First-principles data

kesterite SnZnAg2S4; PET-OMAD-S (machine-learned potential); lowest zone-center optical phonon frequency (negative if imaginary) 34.45 cm-1
Sc4InC2S [P-6m2]; GGA-PBEsol; E_form -1.00 eV atom⁻¹
MgZn3S3Se [Amm2]; r2SCAN meta-GGA; lattice constant a 3.905 Å; lattice parameter b 7.822 Å; lattice constant c 11.06 Å; density ρ 3.888 g/cm³; mean NN distance 2.358 Å; shortest Se–neighbor distance in the first coordination shell 2.444 Å
WH [P63/mmc], under biaxial strain of -4.5% in the (0001) plane; HISS+SOC; density of states N(E) averaged over approximately E_F ± 0.2 eV 0.295 states/eV per atom; average v_F 4.734 10⁵ m/s; E_strained − E_unstrained 80.72 meV atom⁻¹; ⟨σ_∥⟩ (tension positive) -35.27 GPa
Ta7Mo [Cmmm], -0.8% biaxial strain in the (010) plane; r2SCAN meta-GGA; density of states N(E) averaged over approximately E_F ± 0.2 eV 1.139 states/eV per atom; E_strained − E_unstrained 2.043 meV atom⁻¹; ⟨σ_∥⟩ (tension positive) -2.285 GPa
beta-ZrBaF6, under biaxial strain of -1.5% in the (001) plane; DD-r²SCANH; calculated E_gap 11.89 eV
Hg8SeTe7 [P3m1]; r²SCAN+rVV10; V/N 34.1 Å³/atom
CuWTi [P4/nmm], under biaxial strain of +3.6% in the (110) plane; GGA-PBEsol; V/N 14.9 Å³/atom
rock-salt SnTe [Fm-3m], +2% biaxial strain in the (111) plane, other dimensions held; HISS+SOC (remark: doubtful: the gap is so narrow that the bands may be crossed or inverted); calculated direct gap E_g,dir 0.166 eV; vs experiment: unstrained SnTe (Fm-3m): band gap 0.2 eV
Al2Mo3Nb3C4 [P3m1]; GGA-PBEsol; E_form -0.30 eV atom⁻¹
MoTe2 [P-6m2], +1% biaxial strain in the (0001) plane; DFT-LDA; V/N 27.2 Å³/atom; vs experiment: unstrained MoTe2 (P63/mmc): volume 24.96 Å³/atom (diffraction)
AlCuNb4 [I422]; r2SCAN meta-GGA; density of states N(E) averaged over approximately E_F ± 0.2 eV 0.809 states/eV per atom
Al2InP2Sb [P3m1]; GGA-PBEsol; bulk modulus 62 GPa
Zn2AgMg [I4/mmm]; PET-MAD-S 1.6 (machine-learned potential); elastic stiffness constant C44 29.99 GPa; Poisson's ratio (Voigt–Reuss–Hill average) 0.376; longitudinal acoustic velocity (polycrystalline average) 3.829 km/s; speed of sound (shear waves, polycrystal) 1.707 km/s; Debye temperature Θ_D from the average sound velocity 227.8 K
Al2NiSc [Cmcm]; HSE06 hybrid DFT; V/N 15.8 Å³/atom
SnW2P [P4mm]; PET-OMAD-S (machine-learned potential); G_VRH 106.0 GPa; Hill-averaged Young's modulus 261.9 GPa; elastic stiffness constant C11 288.6 GPa; elastic stiffness constant C12 153.3 GPa; elastic stiffness constant C13 93.26 GPa; elastic stiffness constant C33 246.2 GPa
Bi2Lu5LaO6 [Cm]; r2SCAN meta-GGA; Γ-point frequency of the computational cell's topmost phonon branch 539.6 cm-1
Cd2STe [P3m1]; r2SCAN meta-GGA; calculated E_gap 0.48 eV
Sn2NaRbCl6 [R3]; PET-MAD-S 1.6 (machine-learned potential) (remark: without LO-TO splitting); highest-frequency Γ mode without LO–TO splitting 270 cm-1
Ag2HfBr6 [P-31m]; r²SCAN+rVV10; V/N 28.7 Å³/atom
CuGeAsTe [R3m]; r²SCAN+D3(BJ)-ATM; V/N 24.2 Å³/atom
La2Zn2PSbO2 [P4mm], +3% uniaxial strain along [100], other dimensions held; r2SCAN meta-GGA; mean NN distance 2.471 Å; shortest La–neighbor distance in the first coordination shell 2.376 Å; longest center-to-vertex distance in the La coordination polyhedron 2.430 Å
InPtTi2 [P4/mmm]; AM05; density of states N(E) averaged over approximately E_F ± 0.2 eV 1.115 states/eV per atom; average v_F 3.420 10⁵ m/s
RhY2 [Fm-3m]; DFT-LDA; density of states N(E) averaged over approximately E_F ± 0.2 eV 0.979 states/eV per atom; average v_F 4.229 10⁵ m/s